compound & space group & case & theory & remark & highest zone-center phonon frequency [cm-1] & experiment \\
\hline
tetragonal TiIrGa$_5$ & P4/mmm & - & PET-OMat-S (machine-learned potential) & without LO-TO splitting & 240 & - \\
monoclinic C$_{14}$H$_{10}$ & P2$_1$ & under 4 GPa pressure & rVV10 & doubtful: the cell isn't fully relaxed; without LO-TO splitting & 3178 & C14H10 (P21) at ambient pressure: highest zone-centre phonon 3088 cm⁻¹ (295 K, Raman scattering) \\
tetragonal CoPdCu$_4$Zn$_6$ & I4/mmm & - & PET-OMat-S (machine-learned potential) & without LO-TO splitting & 227 & - \\
monoclinic C$_3$H$_6$N$_8$O & P2$_1$/c & - & rVV10 & without LO-TO splitting & 3274 & - \\
monoclinic BiSb$_5$S$_2$Te$_7$ & Cm & - & rVV10 & without LO-TO splitting & 226 & - \\
monoclinic Sr$_3$Al$_2$In$_4$ & C2/m & - & r²SCAN & without LO-TO splitting & 262 & - \\
orthorhombic C$_6$H$_{15}$Cl$_3$CuN$_2$O & Pna2$_1$ & under 1.5 GPa pressure & rVV10 & without LO-TO splitting & 3230 & - \\
orthorhombic MnV$_2$B$_4$ & Immm & - & MACE-MPA-0 (machine-learned potential) & without LO-TO splitting & 784 & - \\
monoclinic CaCd$_2$S$_3$ & C2/m & - & PET-OMat-S (machine-learned potential) & without LO-TO splitting & 263 & - \\
L10 NiFe & P4/mmm & - & r²SCAN & without LO-TO splitting & 306 & - \\
orthorhombic ordered Hf$_{0.5}$Zr$_{0.5}$O$_2$ & Cmmm & - & PBEsol & without LO-TO splitting & 784 & - \\
tetragonal SnCd$_4$S$_2$Te$_3$ & I4mm & - & PET-OMAD-S (machine-learned potential) & without LO-TO splitting & 284 & - \\